DFT results

- TaAg2Cu3 [P4mm]: PET-MAD-S 1.6 (machine-learned potential) lowest optical phonon at the zone centre (negative if imaginary) 73.66 cm⁻¹
- Ag2 As1 O6 P1 [#2]: GGA-PBEsol (remark: doubtful) mean electronic relative permittivity 4.635, long-wavelength refractive index (mean over directions) 2.153
- Br1 Cd1 S2 Sb1 [#12]: HSE calculated band gap 2.3 eV
- B1 SrS: rSCAN volume 28 Å³ per atom [expt.: volume 27.14 Å³/atom (diffraction)]
- InAl3P2SbAs [Amm2], at 4.5 GPa: mBJ calculated band gap 0.4 eV
- Cs2KAt3 [P-3m1]: rSCAN calculated band gap 3.5 eV
- Ga2 In2 S3 Se1 [#160], +2% biaxial strain in the (0001) plane: r²SCAN0 calculated band gap 2.2 eV
- Ba3 O4 Pt1 [#139], -1% biaxial strain in the (001) plane: GGA-PBEsol energy relative to the unstrained cell 3.648 meV/atom, mean in-plane stress, positive in tension -3.377 GPa
- double perovskite Ba2CdWO6 [Fm-3m]: r²SCAN+rVV10+SOC calculated smallest direct gap 3.587 eV
- Be2 Cd4 Se1 Te5 [#156]: r²SCAN hole mass (harmonic mean over directions) 0.302 m_e
- Al1 In1 Sc4 [#187], +1.5% shear strain between [0001] and [1-100]: BEEF-vdW density of states within about 0.2 eV of the Fermi level 1.392 states/eV per atom, energy relative to the unstrained cell 0.693 meV/atom, shear stress 0.663 GPa
- Cr3 V1 [#71]: DFT-LDA density of states within about 0.2 eV of the Fermi level 0.558 states/eV per atom, mean Fermi velocity 5.252 10⁵ m/s
- Ba1 Fe1 O3 [#221], -0.75% biaxial strain in the (001) plane: PBEsol+DMFT largest lasting moment of a d shell in the paramagnet 3.738 μB, largest instantaneous moment of a d shell 3.902 μB
- pyrite-type SnO2 [Pa-3], +2.25% shear strain between [110] and [001]: HSE calculated smallest direct gap 2.721 eV, energy relative to the unstrained cell 2.183 meV/atom, shear stress 2.832 GPa [expt.: unstrained SnO2 (tetragonal, P42/mnm): band gap 3.54 eV (300 K)]
- SrCu2SiSSe3 [P1]: GGA-PBEsol (remark: without LO-TO splitting) top optical phonon 462 cm⁻¹
- Ag1 Ge1 In1 Se4 [#82], +1% uniaxial strain along [001]: MACE-MPA-0 (machine-learned potential) lowest optical phonon at the zone centre (negative if imaginary) 45.65 cm⁻¹